DFT results

1. orthorhombic Ag2CuSn (Pmm2), +1% strain applied along the [010] axis: PW91 average DOS within approximately ±0.2 eV of the Fermi level 0.260 states/eV per atom
2. L12 AuPd3 (Pm-3m): DFT-PBEsol lowest optical phonon frequency at Γ (imaginary shown as negative) 129.1 cm^-1
3. 21R-SiC (R3m): DFT (LDA) cell length a 3.059 angstrom, lattice parameter c 52.52 angstrom, density ρ 3.286 g/cm^3, average nearest-neighbor distance ⟨d_NN⟩ 1.873 angstrom, shortest interatomic distance involving Si 1.872 angstrom [observed: a = 3.079, c = 52.89 Å (21R); SiC (4-layer polytype, P63mc): density 3.2 g/cm³ (ceramic, sintered, mixed 4H/6H, powder with 1.69 wt% O)]
4. rhombohedral GaAlO3 (R3c): DFT-PBE average electron effective mass 0.33 m_0
5. tetragonal copper dialuminide (I4/mmm), -1.2% (001) biaxial strain: DFT-PBEsol average DOS within approximately ±0.2 eV of the Fermi level 0.342 states/eV per atom, mean Fermi velocity ⟨v_F⟩ 11.56 10⁵ m/s, E_strain 2.691 meV atom⁻¹, ⟨σ_∥⟩ (tension positive) -2.625 GPa
6. tetragonal Na2SrV4O12 (P4/nbm), uniaxially strained by +3% along [110], zero transverse strain: DFT-PBEsol E_strain 2.786 meV atom⁻¹, σ (uniaxial, tension positive) 2.168 GPa
7. cubic Ca2TiSnO6 (Fm-3m), lattice fixed to that of Sr2TiSnO6: DFT-PBE (remark: doubtful) average electron effective mass 2.29 m_0
8. BC8 tin: DFT (LDA) (remark: without LO-TO splitting) ω_max(Γ) 177 cm^-1 [observed: Sn (β-Sn, I41/amd): highest zone-centre phonon 132.5 cm⁻¹ (Γ5 mode, neutron scattering)]
9. BaCoPtAs2 (I-4m2), on the lattice of BaCoNiAs2: DFT-PBEsol average nearest-neighbor distance ⟨d_NN⟩ 2.580 angstrom, average Pt-site bond length (4 nearest neighbors) 2.405 angstrom
10. CuAu-ordered Ga2PAs, -0.5% strain applied along the [001] axis: GFN1-xTB (tight binding) volume 23.1 A^3/atom
11. beta-silicon nitride, -0.8% (0001) biaxial strain: HSE06@PBE calculated direct band gap 5.966 eV [observed: unstrained Si3N4 (cubic spinel, Fd-3m): band gap 4.8 eV (powder, soft X-ray absorption and emission spectroscopy)]
12. cubic Rb3PBr6 (Fm-3m): vdW-DF-cx ΔH_f -1.60 eV atom⁻¹
13. Hf2CSi (Pmmn): DFT (r2SCAN) average DOS within approximately ±0.2 eV of the Fermi level 0.213 states/eV per atom
14. orthorhombic Bi4O4Cl3Br (Amm2): SevenNet-0+D3(BJ) (machine-learned potential) volume 19.1 A^3/atom
15. rhombohedral ScIn3O6 (R3), lattice fixed to that of In3GaO6: PBE+U average electron effective mass 0.29 m_0
16. geikielite (MgTiO3) (R-3): DFT-PBE (remark: doubtful: the k-points may have missed a band edge, or a crossing of bands) average electron effective mass 3.55 m_0
17. monoclinic In5P3Sb2 (Cm), +2.4% (001) biaxial strain: MACE-MPA-0 (machine-learned potential) volume 30.6 A^3/atom
18. cubic BaPbCrNbO6 (F-43m): PBE0 calculated band gap E_g 4.10 eV
19. HfZrSe4 (P-3m1), +1.5% biaxial strain in the (0001) plane: PET-OMat-S+D3(BJ) (machine-learned potential) volume 24.9 A^3/atom
20. germanium disulfide, isolated sheet: DFT-PBEsol ionization potential 5.59 eV
21. Pt3Ir5Si8 (Cm): DFT-PBE density ρ 12.41 g/cm^3, average nearest-neighbor distance ⟨d_NN⟩ 2.414 angstrom, cell length a 12.29 angstrom, cell parameter along the b axis 7.014 angstrom, lattice parameter c 5.497 angstrom, interaxial angle β in the conventional cell 90.46 degrees
22. SbTe4 (P4/mcc), on the lattice of NbTe4: DFT-PBE (remark: doubtful) average DOS within approximately ±0.2 eV of the Fermi level 0.691 states/eV per atom
23. orthorhombic MgSnO2 (Imma), Imm2 ordering: DFT (r2SCAN) relative energy vs. Imma ordering 0.000 meV atom⁻¹
24. tetragonal CaMnFeP2 (I-4m2), lattice fixed to that of CaMnFeAs2: LAK average DOS within approximately ±0.2 eV of the Fermi level 0.578 states/eV per atom, spin polarization near the Fermi level 3.81 %, maximum local spin moment 3.023 Bohr magnetons
25. tetragonal Ba2VNbO6 (P4/mmm), -0.75% strain applied along the [001] axis: DFT-PBEsol average DOS within approximately ±0.2 eV of the Fermi level 0.294 states/eV per atom, spin polarization near the Fermi level 39.33 %, E_strain 0.686 meV atom⁻¹, σ (uniaxial, tension positive) -1.983 GPa
26. orthorhombic CoFe (Pmm2), -1% (001) biaxial strain: MEAM (force field) volume 11.3 A^3/atom [observed: unstrained CoFe (Pm-3m): volume 11.66 Å³/atom (diffraction)]
27. tetragonal CaMnSO2 (P4/mmm), pressure: 2 GPa: DFT (LDA) dilatation ΔV/V -1.398 %
28. monoclinic PdPtSi2 (P2_1/m): DFT (LDA) volume 14.5 A^3/atom
29. monoclinic Sn3SiO8 (P2): DFT-PBEsol low-frequency dielectric constant 13.8
30. monoclinic Ag3CuNi2Sn2 (Pm), -1% (001) biaxial strain: DFT (LDA) average DOS within approximately ±0.4 eV of the Fermi level 0.414 states/eV per atom
31. cubic TaPt3 (Pm-3m): DFT (r2SCAN) calculated band gap E_g 0.00 eV
32. beta-yttrium pyrosilicate (C2/m), +1% strain applied along the [010] axis: AM05 calculated direct band gap 4.861 eV